{"compound": "LiMnTiI₆", "space_group": "#149", "method": "r2SCAN+U+rVV10", "E_form [eV per atom]": -0.97}
{"compound": "TlLa5S8", "space_group": "I-4", "method": "r2SCAN meta-GGA", "ρ [g/cc]": 5.56, "signed distance to the hull of all other phases (positive above) [meV per atom]": 10, "cohesive energy [eV per atom]": 5.53, "lab value": "TlLa5S8 (Th3P4 type, I-43d): density = 5.63 g/cm³ (X-ray density)"}
{"compound": "NaGeCl3", "space_group": "R3c", "method": "r2SCAN+rVV10", "volume per atom [Å3/atom]": 27.9}
{"compound": "Ga₄SeS₅", "space_group": "#25", "method": "r2SCAN+rVV10", "volume per atom [Å3/atom]": 21.9}
{"compound": "LaPd2Zn", "space_group": "Cmcm", "method": "DFT (PBE)", "volume per atom [Å3/atom]": 20.0}
{"compound": "BaGaSn", "space_group": "#187", "method": "r2SCAN meta-GGA", "volume per atom [Å3/atom]": 31.8}
{"compound": "PdCl2", "space_group": "P2/m", "method": "HSE06+D3", "computed minimum direct band gap [eV]": 2.69, "ρ [g/cc]": 3.95, "signed distance to the hull of all other phases (positive above) [meV per atom]": 43, "lab value": "PdCl2 (orthorhombic, Pnnm): density = 4 g/cm³ (291 K)"}
{"compound": "Tl₂PbO₂", "space_group": "#62", "method": "r2SCAN+rVV10", "E_form [eV per atom]": -0.80}
{"compound": "CsCaBi", "space_group": "#189", "method": "HSEsol", "E_form [eV per atom]": -0.63}
{"compound": "GaPaCl₆", "space_group": "#146", "method": "r2SCAN meta-GGA", "ρ [g/cc]": 3.11, "cohesive energy [eV per atom]": 3.93}
{"compound": "GeP", "space_group": "#123", "method": "r2SCAN+rVV10", "volume per atom [Å3/atom]": 17.7, "lab value": "GeP (C2/m): volume = 20.75 Å³/atom (90 K, diffraction)"}
{"compound": "BaCaF₄", "space_group": "#123", "method": "r2SCAN meta-GGA", "E_form [eV per atom]": -4.15}
{"compound": "orthorhombic WTe₂", "method": "r2SCAN+rVV10", "volume per atom [Å3/atom]": 26.3}
{"compound": "Rb₂NaAu₇", "space_group": "#156", "method": "r2SCAN meta-GGA", "net magnetic moment μ [μ_B/atom]": 0.00}
{"compound": "K₂ZrWN₄", "space_group": "#82", "method": "r2SCAN meta-GGA", "net magnetic moment μ [μ_B/atom]": 0.00}
{"compound": "MoSI", "space_group": "#12", "method": "r2SCAN+rVV10", "net magnetic moment μ [μ_B/atom]": 0.00}
{"compound": "KBOS", "space_group": "Cmc21", "method": "HSE06 hybrid DFT", "computed minimum direct band gap [eV]": 4.33}
{"compound": "Li₃AgGe", "space_group": "#194", "method": "r2SCAN+rVV10", "volume per atom [Å3/atom]": 17.0}
{"compound": "SrNi₅As₃", "space_group": "#63", "method": "r2SCAN meta-GGA", "net magnetic moment μ [μ_B/atom]": 0.00}
{"compound": "Y₂FeRh₃", "space_group": "#194", "method": "r2SCAN meta-GGA", "volume per atom [Å3/atom]": 17.5}
{"compound": "Cs₃LaF₆", "space_group": "#148", "method": "r2SCAN meta-GGA", "net magnetic moment μ [μ_B/atom]": 0.00}
{"compound": "Ba₂MnNbO₆", "space_group": "#225", "method": "r2SCAN meta-GGA", "ρ [g/cc]": 6.48, "cohesive energy [eV per atom]": 6.01}
{"compound": "Li2ZnO2", "space_group": "P-4m2", "method": "r2SCAN meta-GGA", "volume per atom [Å3/atom]": 9.4}
{"compound": "ZrCuSiP", "space_group": "P4/nmm", "system": "compare: mixture", "method": "RPBE", "RPBE equilibrium volume [Å3/atom]": 15.64, "E_form (GGA-RPBE) [eV per atom]": -0.700}
{"compound": "YCrB₄", "space_group": "#65", "method": "r2SCAN meta-GGA", "E_form [eV per atom]": -0.70}
{"compound": "CsRb₂KS₄", "space_group": "#25", "method": "r2SCAN+rVV10", "net magnetic moment μ [μ_B/atom]": 0.00}
{"compound": "SrCuScTe₂Se", "space_group": "#63", "method": "r2SCAN meta-GGA", "ρ [g/cc]": 5.65, "signed distance to the hull of all other phases (positive above) [meV per atom]": 18, "cohesive energy [eV per atom]": 4.22}
{"compound": "Ac3SnS3", "space_group": "R32", "method": "r2SCAN+rVV10", "E_form [eV per atom]": -2.02}
{"compound": "MnCrTe2I", "space_group": "Pnma", "method": "r2SCAN+rVV10", "volume per atom [Å3/atom]": 27.3}
{"compound": "Ba₂AuAs", "space_group": "#225", "method": "r2SCAN+rVV10", "E_form [eV per atom]": -1.14}
{"compound": "Pr₃SbTe₃", "space_group": "#161", "method": "DFT (PBE)", "volume per atom [Å3/atom]": 31.6}
{"compound": "La4PdO7", "space_group": "C2/m", "method": "HSE06 hybrid DFT", "computed minimum direct band gap [eV]": 2.51}